When Ba₂PdTe in #166 is calculated with r2SCAN+rVV10 (remark: without LO-TO splitting), the ω_max(Γ) is 115 cm^-1. When CsTaSeF₄ in #75 is calculated with r2SCAN+rVV10, the heat of formation is -2.92 eV per atom. When Tl₂PtI₆ in #225 is calculated with DFT (r2SCAN), the total magnetic moment per atom is 0.00 Bohr magnetons per atom. When ordered W₀.₅Mo₀.₅S₂ in #187 (start: r²SCAN) is calculated with GW (G0W0 from r2SCAN), the theoretical VBM–CBM gap is 1.71 eV. Measurements on W0.5Mo0.5S2 (alloy, P63/mmc) find a band gap of 1.4 eV (photoluminescence at ambient conditions). We ran DFT (r2SCAN) on YRe₂ in #227 and found that its total magnetic moment per atom is 0.00 Bohr magnetons per atom. We ran r2SCAN with spin-orbit coupling on cinnabar-type mercuric selenide and found that its valence-band-edge Rashba constant calculated with r²SCAN is 0.31 eV Å and its valley splitting energy at the top of the valence band with the r2SCAN meta-GGA is 0.000 meV. We ran rev-vdW-DF2 on BiRhTe in #198 and found that its crystal density is 10.29 g/cm³ and its signed distance to the hull of all other phases (positive above) is -63 meV per atom. As measured, BiRhTe (pyrite type) has a density of 10.61 g/cm³ (298 K, X-ray density). We ran r2SCAN+rVV10 on KNa₂BP₂ in #136 and found that its theoretical VBM–CBM gap is 2.39 eV. We ran r2SCAN+rVV10 on YHCl in #166 and found that its heat of formation is -1.70 eV per atom. We ran r2SCAN+rVV10 on RbNaTiO₃ in #15 and found that its heat of formation is -2.71 eV per atom. We ran r2SCAN+rVV10 on SnTaSe₂ in #187 and found that its solar absorptance αs (flat surface) is 50 %, its plasmonic quality factor −ε1/ε2 at 633 nm is 0.13, its R(633 nm) is 51 %, its T_vis (daylight, 10 nm thick film) is 45 %, its polarised reflectance contrast ΔR at 633 nm is 16 points and its second-highest principal plasma energy divided by the highest is 1. We ran r2SCAN+rVV10 on RbNbOCl₄ in #5 and found that its heat of formation is -2.12 eV per atom.